| compound | space group | system | experiment | method | calculated smallest valence-to-conduction band gap at the same k-point [eV] |
|---|---|---|---|---|---|
| tetragonal ordered In0.5Al0.5Sb | P-4m2, no. 115 | - | - | HSE | 1.154 |
| Ca2SSe | P4/mmm | - | - | SCAN0 | 4.196 |
| monoclinic ScBiSb2Se2Te4 | Pm, no. 6 | +0.5% biaxial strain in the (010) plane | - | DD-RSH-CAM | 1.114 |
| GaAlBAs3 | P3m1 | -1.5% biaxial strain in the (0001) plane | - | r²SCAN | 0.638 |
| rhombohedral AgScSe2 | R-3m, no. 166 | - | - | WC | 1.162 |
| Ga3AlN4 | I-42m | -4.5% uniaxial strain along [001], other dimensions held | Ga3AlN4 (alloy, P63mc): band gap = 3.95 eV (film, 106 nm, 300 K, spectroscopic ellipsometry) | HSE | 3.906 |
| rhombohedral Rb4MgP2 | R-3m, no. 166 | - | - | HISS | 1.421 |
| trigonal BaHfP2O8 | P-3m1, no. 164 | - | - | r²SCAN | 5.222 |